{"formula": "AlGa₅PAs₂Sb₃", "sg": "Cm, no. 8", "xc": "MACE-MPA-0 (machine-learned potential)", "volume [Å³/atom]": 26.1}
{"formula": "Ba₂CuAuO₄", "sg": "P4/mmm, no. 123", "xc": "GGA-PBEsol", "volume [Å³/atom]": 16.5}
{"formula": "Ta₂RhCo", "sg": "Pmmm, no. 47", "xc": "GGA-PBEsol", "volume [Å³/atom]": 14.6}
{"formula": "Y₃IrCuNiAl₃", "sg": "P6̄, no. 174", "xc": "AM05", "volume [Å³/atom]": 18.5}
{"formula": "HgZn₃S₃Te", "sg": "P3m1, no. 156", "xc": "HSE", "volume [Å³/atom]": 23.6}
{"formula": "YPtAl", "sg": "Pnma, no. 62", "xc": "r²SCAN", "volume [Å³/atom]": 19.6}
{"formula": "Ni₂P₂O₇", "sg": "C2/m, no. 12", "xc": "r²SCAN", "remark": "not the ground state", "volume [Å³/atom]": 10.5, "expt.": "Ni2P2O7 (P21/c): volume 10.71 Å³/atom (diffraction)"}
{"formula": "SrBi₂HfSO₅", "sg": "P1, no. 1", "xc": "MACE-MPA-0 (machine-learned potential)", "volume [Å³/atom]": 18.3}
{"formula": "Ti2MoFe", "sg": "P4/mmm", "xc": "PET-OMat-S (machine-learned potential)", "volume [Å³/atom]": 14.4}
{"formula": "SrScCuTe₃", "sg": "P2₁/m, no. 11", "xc": "HSE", "volume [Å³/atom]": 29.0}
{"formula": "CoNi3Cu10", "sg": "C2", "xc": "EAM (force field)", "volume [Å³/atom]": 11.6}
{"formula": "CuZn₃Ga", "sg": "Cmcm, no. 63", "xc": "GGA-PBEsol", "volume [Å³/atom]": 14.1}
{"formula": "Ag₃Br₄Cl", "sg": "Cm, no. 8", "xc": "GFN1-xTB (tight binding)", "remark": "doubtful: it relaxed to a cell whose proportions differ from the given one's by over 8%", "volume [Å³/atom]": 27.9}
{"formula": "α2-Ti₃Al", "xc": "HSE", "volume [Å³/atom]": 16.4, "expt.": "volume 16.72 Å³/atom (300 K, diffraction)"}
{"formula": "Y₃MnAl₃SiGe", "sg": "P6̄, no. 174", "xc": "MS2", "volume [Å³/atom]": 19.2}
{"formula": "Zn₄Ga₆Al₅In", "sg": "C2/m, no. 12", "xc": "MACE-MPA-0 (machine-learned potential)", "volume [Å³/atom]": 17.6}